{"formula": "NiCu7In4", "sg": "P-3m1, #164", "case": "at 16 GPa", "xc": "DFT (PBEsol)", "volume per atom [Å3/atom]": 13.0}
{"formula": "ordered Ga0.75Al0.25Bi", "sg": "R3m, #160", "xc": "DFT (PBEsol)", "volume per atom [Å3/atom]": 31.8}
{"formula": "ordered Cd0.5Hg0.5Se", "sg": "P-4m2, #115", "case": "-0.5% biaxial strain parallel to (001)", "xc": "r2SCAN meta-GGA", "volume per atom [Å3/atom]": 29.2}
{"formula": "AgSnF6", "sg": "P-1, #2", "case": "+3% biaxial strain parallel to (001)", "xc": "DFT (PBEsol)", "volume per atom [Å3/atom]": 14.1, "measured": "unstrained AgSnF6 (P-1): volume 14.73 Å³/atom (diffraction)"}
{"formula": "CoPd2Au2Cu", "sg": "Pm, #6", "case": "+1% biaxial strain parallel to (001)", "xc": "DFT (PBE)", "volume per atom [Å3/atom]": 15.3}
{"formula": "HoSc3V4Si4", "sg": "Pm, #6", "xc": "DFT (PBE)", "volume per atom [Å3/atom]": 17.2}
{"formula": "cubic PbHfO3", "sg": "Pm-3m", "xc": "CHGNet 0.3.0 (machine-learned potential)", "volume per atom [Å3/atom]": 14.3, "measured": "PbHfO3 (Pbam): volume 14.10 Å³/atom (100 K, diffraction)"}
{"formula": "Ta2NbSi6", "sg": "C222, #21", "case": "-1% biaxial strain parallel to (001)", "xc": "DFT (PBE)", "volume per atom [Å3/atom]": 14.4}